LiZnPS4 in I-4, #82, P = 0.5 GPa
functional: HSE06@PBE
calculated electronic band gap: 3.78 eV
observed: LiZnPS4 (I-4) at ambient pressure: band gap 3.38 eV (powder, optical gap)

Re2Se3S, sheet, +1.5% biaxial strain in its plane
functional: PBE
calculated electronic band gap: 1.36 eV